We ran r2SCAN on silver cadmium aluminum telluride (AgCd2AlTe4) (#121) (at a pressure of 6 GPa) (remark: without LO-TO splitting) and found that its maximum zone-center phonon frequency (no LO-TO splitting) is 344 1/cm.
In experiments on BiVO4 (Pbcn), the volume is 13.46 Å³/atom (diffraction). We ran PET-MAD-S 1.6 (machine-learned potential) on tetragonal scheelite BiVO4 and found that its volume is 13 Å3/atom.
We ran PBEsol on ZnZr6Sn intermetallic (#187) (remark: without LO-TO splitting) and found that its maximum zone-center phonon frequency (no LO-TO splitting) is 220 1/cm.
In experiments on AgNCO (P21/m), the highest zone-centre phonon is 2152 cm⁻¹ (powder, FT-IR absorption). When AgNCO (P21/m) is calculated with HSE06+D3 (remark: without LO-TO splitting), the maximum zone-center phonon frequency (no LO-TO splitting) is 2306 1/cm.